| Formula | Space group | Case | Functional | Remark | Result | measured |
|---|---|---|---|---|---|---|
| manganese gallium germanide Mn2Ga2Ge | P-3m1, #164 | - | r²SCAN | - | density 7.010 g/cc; average nearest-neighbor distance ⟨d_NN⟩ 2.502 Å; a-axis lattice constant 4.159 Å; unit-cell edge length c 5.090 Å; average of the 11 shortest interatomic distances from the Mn site 2.620 Å | - |
| ordered Cd0.5Hg0.5PbS1.5Se0.5 | Pm, #6 | - | HSE06 | - | density 6.046 g/cc; average nearest-neighbor distance ⟨d_NN⟩ 2.602 Å; a-axis lattice constant 6.488 Å; b-axis lattice constant 4.241 Å; unit-cell edge length c 9.010 Å; cell angle beta (conventional cell) 90.45 deg | - |
| potassium lanthanum bismuth telluride K2LaBiTe4 | P2/m, #10 | - | r²SCAN | - | density 5.069 g/cc; average nearest-neighbor distance ⟨d_NN⟩ 3.284 Å; a-axis lattice constant 8.054 Å; b-axis lattice constant 4.647 Å; unit-cell edge length c 8.626 Å; cell angle beta (conventional cell) 108.2 deg | - |
| In6Bi3Pt intermetallic | Cm, #8 | - | r²SCAN | - | density 8.711 g/cc; average nearest-neighbor distance ⟨d_NN⟩ 2.855 Å; mean interatomic distance between bismuth and its 7 nearest neighbouring atoms 3.256 Å; mean interatomic distance between platinum and its 7 nearest neighbouring atoms 2.731 Å | - |
| Ta2Hf2CN | Cmmm, #65 | - | r²SCAN | - | density 14.02 g/cc; average nearest-neighbor distance ⟨d_NN⟩ 2.170 Å; a-axis lattice constant 7.175 Å; b-axis lattice constant 7.662 Å; unit-cell edge length c 3.210 Å; average of the 3 shortest interatomic distances from the Ta site 2.155 Å | - |
| Bi3Mn6Se2S | C2/m, #12 | - | r²SCAN | not the ground state | density 7.264 g/cc; average nearest-neighbor distance ⟨d_NN⟩ 2.711 Å; a-axis lattice constant 6.687 Å; b-axis lattice constant 11.58 Å; unit-cell edge length c 7.126 Å; cell angle beta (conventional cell) 108.2 deg | - |
| potassium barium magnesium phosphide K2BaMgP2 | P-4m2, #115 | - | HSE06 | - | density 2.568 g/cc; average nearest-neighbor distance ⟨d_NN⟩ 3.063 Å; a-axis lattice constant 5.029 Å; unit-cell edge length c 7.716 Å; average of the 4 shortest interatomic distances from the Ba site 2.971 Å | - |
| neodymium gold zinc silicide Nd2AuZnSi2 | P-6m2, #187 | - | GGA-PBEsol | - | density 7.948 g/cc; average nearest-neighbor distance ⟨d_NN⟩ 2.691 Å; a-axis lattice constant 4.251 Å; unit-cell edge length c 8.102 Å; average of the 12 shortest interatomic distances from the Nd site 3.182 Å | - |
| Ta2CuAl intermetallic | I4/mmm, #139 | - | r²SCAN | - | density 12.02 g/cc; average nearest-neighbor distance ⟨d_NN⟩ 2.792 Å; a-axis lattice constant 3.949 Å; unit-cell edge length c 8.019 Å; average of the 12 shortest interatomic distances from the Cu site 2.807 Å | - |
| YCuTe2O8 | P-1 | - | GGA-PBEsol | - | density 6.026 g/cc; average nearest-neighbor distance ⟨d_NN⟩ 1.948 Å; a-axis lattice constant 5.073 Å; average of the 6 shortest interatomic distances from the Te site 2.001 Å | - |
| SnZnBeSiAs4 | I-4, #82 | - | HSE06 | - | density 4.913 g/cc; average nearest-neighbor distance ⟨d_NN⟩ 2.368 Å; a-axis lattice constant 5.583 Å; unit-cell edge length c 11.29 Å; mean interatomic distance between beryllium and its 4 nearest neighbouring atoms 2.305 Å; mean interatomic distance between zinc and its 4 nearest neighbouring atoms 2.445 Å | - |
| RbIBrCl | R3m | - | r²SCAN | - | density 3.762 g/cc; average nearest-neighbor distance ⟨d_NN⟩ 2.855 Å; mean nearest-neighbor distance d_NN(Br) 2.689 Å; mean nearest-neighbor distance d_NN(Cl) 2.587 Å | - |
| Ag4Br2I5Cl | Cm | - | r2SCAN+D3(BJ) | - | density 5.587 g/cc; average nearest-neighbor distance ⟨d_NN⟩ 2.662 Å; a-axis lattice constant 14.31 Å; b-axis lattice constant 7.881 Å; unit-cell edge length c 7.651 Å; cell angle beta (conventional cell) 119.6 deg | - |
| ordered NbS1.25Se0.75 | Cm, #8 | - | r2SCAN+D3(BJ) | - | density 5.147 g/cc; average nearest-neighbor distance ⟨d_NN⟩ 2.496 Å; a-axis lattice constant 25.60 Å; b-axis lattice constant 3.381 Å; unit-cell edge length c 5.854 Å; cell angle beta (conventional cell) 101.8 deg | - |
| cesium sodium selenide CsNaSe | P4/nmm, #129 | - | r²SCAN | - | density 3.856 g/cc; average nearest-neighbor distance ⟨d_NN⟩ 3.207 Å; a-axis lattice constant 4.989 Å; unit-cell edge length c 8.128 Å; average of the 9 shortest interatomic distances from the Cs site 3.754 Å | a = 4.99, c = 8.087 Å (diffraction) |
| cadmium indium aluminum sulfide Cd3InAlS6 | R3m, #160 | - | r2SCAN+D3(BJ) | - | density 4.395 g/cc; average nearest-neighbor distance ⟨d_NN⟩ 2.473 Å; a-axis lattice constant 3.927 Å; unit-cell edge length c 56.99 Å; average of the 4 shortest interatomic distances from the Cd site 2.505 Å | - |
| ordered Cd0.8Hg0.2Te | R3m, #160 | - | r²SCAN | - | density 6.059 g/cc; average nearest-neighbor distance ⟨d_NN⟩ 2.840 Å; a-axis lattice constant 4.642 Å; unit-cell edge length c 56.77 Å; average of the 4 shortest interatomic distances from the Hg site 2.845 Å | - |
| PdAu2Sn4 | R-3m | - | r²SCAN | - | density 10.06 g/cc; average nearest-neighbor distance ⟨d_NN⟩ 2.768 Å; a-axis lattice constant 4.435 Å; unit-cell edge length c 28.35 Å; average of the 8 shortest interatomic distances from the Au site 2.875 Å | - |
| BiSbSe3 | P2/m | - | r2SCAN+D3(BJ) | - | density 6.710 g/cc; average nearest-neighbor distance ⟨d_NN⟩ 2.838 Å; a-axis lattice constant 7.081 Å; b-axis lattice constant 4.082 Å; unit-cell edge length c 10.00 Å; cell angle beta (conventional cell) 103.7 deg | - |
| Ti2Bi5S12 | C2/m | - | r²SCAN | - | density 5.515 g/cc; average nearest-neighbor distance ⟨d_NN⟩ 2.592 Å; a-axis lattice constant 15.44 Å; b-axis lattice constant 7.126 Å; unit-cell edge length c 8.679 Å; cell angle beta (conventional cell) 105.9 deg | - |
| AlB2As2Sb | Imm2 | - | r²SCAN | - | density 4.917 g/cc; average nearest-neighbor distance ⟨d_NN⟩ 2.186 Å; a-axis lattice constant 3.624 Å; b-axis lattice constant 11.29 Å; unit-cell edge length c 5.287 Å; average of the 4 shortest interatomic distances from the Al site 2.509 Å | - |
| titanium molybdenum germanide Ti2MoGe2 | C2/m, #12 | - | r²SCAN | - | density 6.885 g/cc; average nearest-neighbor distance ⟨d_NN⟩ 2.573 Å; a-axis lattice constant 12.62 Å; b-axis lattice constant 4.376 Å; unit-cell edge length c 2.958 Å; cell angle beta (conventional cell) 95.87 deg | - |
| Nb2Co3Rh3 intermetallic | Fmmm, #69 | - | r²SCAN | - | density 10.58 g/cc; average nearest-neighbor distance ⟨d_NN⟩ 2.646 Å; a-axis lattice constant 7.475 Å; b-axis lattice constant 7.492 Å; unit-cell edge length c 7.525 Å; mean interatomic distance between rhodium and its 12 nearest neighbouring atoms 2.651 Å | - |
| potassium calcium fluoride K3Ca2F7 | I4/mmm, #139 | - | r²SCAN | - | density 2.560 g/cc; average nearest-neighbor distance ⟨d_NN⟩ 2.331 Å; a-axis lattice constant 4.401 Å; unit-cell edge length c 22.13 Å; average of the 6 shortest interatomic distances from the Ca site 2.206 Å | - |
| YHfZn4 intermetallic | P4/mmm, #123 | - | r²SCAN | - | density 8.288 g/cc; average nearest-neighbor distance ⟨d_NN⟩ 2.756 Å; a-axis lattice constant 3.091 Å; unit-cell edge length c 11.09 Å; first-shell ⟨d⟩ at the Zn site 2.857 Å | - |
| ZnPb3S4 | C2/m | - | GGA-PBEsol | - | density 7.259 g/cc; average nearest-neighbor distance ⟨d_NN⟩ 2.622 Å; a-axis lattice constant 13.32 Å; b-axis lattice constant 4.076 Å; unit-cell edge length c 7.005 Å; cell angle beta (conventional cell) 101.4 deg | - |
| Ca5SeS3Te | Cm | - | r²SCAN | - | density 3.264 g/cc; average nearest-neighbor distance ⟨d_NN⟩ 2.841 Å; a-axis lattice constant 13.12 Å; b-axis lattice constant 5.922 Å; unit-cell edge length c 9.295 Å; cell angle beta (conventional cell) 134.9 deg | - |
| TaPtTl | F-43m | - | r²SCAN | - | density 15.57 g/cc; average nearest-neighbor distance ⟨d_NN⟩ 2.719 Å; a-axis lattice constant 6.279 Å; average of the 4 shortest interatomic distances from the Tl site 2.719 Å | - |
| calcium iron cobalt silicide Ca2Fe3CoSi4 | C222, #21 | - | r²SCAN | doubtful | density 4.471 g/cc; average nearest-neighbor distance ⟨d_NN⟩ 2.456 Å; a-axis lattice constant 5.526 Å; b-axis lattice constant 10.19 Å; unit-cell edge length c 5.524 Å; mean interatomic distance between iron and its 4 nearest neighbouring atoms 2.351 Å | - |
| nickel tantalum oxide NiTaO4 | I-4m2, #119 | - | r²SCAN | doubtful: a missing or small moment may come from starting with too little spin, or none | density 7.352 g/cc; average nearest-neighbor distance ⟨d_NN⟩ 1.932 Å; a-axis lattice constant 3.891 Å; unit-cell edge length c 9.061 Å; average of the 6 shortest interatomic distances from the Ni site 1.944 Å | - |
| calcium fluoride | Fm-3m, #225 | -1% uniaxial strain along [110] | r²SCAN | - | density 3.235 g/cc; average nearest-neighbor distance ⟨d_NN⟩ 2.344 Å; shortest Ca nearest-neighbour distance 2.344 Å; first-shell Ca bond distance (max.) 2.361 Å; average strain perpendicular to the loading direction 0.314 % | unstrained CaF2 (cubic, Fm-3m): density = 3.18 g/cm³ (293 K) |
| hcp Ir | P63/mmc | - | r²SCAN | - | density 22.23 g/cc; average nearest-neighbor distance ⟨d_NN⟩ 2.721 Å; a-axis lattice constant 2.736 Å; unit-cell edge length c 4.430 Å; average of the 12 shortest interatomic distances from the Ir site 2.728 Å | Ir (fcc, Fm-3m): density = 22.42 g/cm³ (293 K) |